DFT results

Calculations on AgFe(CO3)2 (R-3) (at 600 K) with r²SCAN+U yield a κ-weighted median phonon group velocity for transport along the most conductive direction of 2.0 km s⁻¹ and a median phonon lifetime (heat-carrying modes, κ_max direction) of 2.2 ps.
With r2SCAN, we obtain for Fe₂Al₃Si (Fd3̄m, cubic) a mean Fe on-site force constant of 190 N/m, a mean Al on-site force constant of 128 N/m and a mean Si on-site force constant of 175 N/m.
Calculations on NiIr2F9 (P321) (at 300 K) with r²SCAN+U yield a frequency at which the normalised accumulated lattice thermal conductivity reaches 50% of 43 1/cm and a frequency at which the normalised accumulated lattice thermal conductivity reaches 90% of 107 1/cm.
With r²SCAN+rVV10, we obtain for stibioclaudetite (SbAsO₃) a cell volume per atom of 15.9 Å³/atom. Experimentally, SbAsO3 (P21/c) has a volume of 16.33 Å³/atom (diffraction).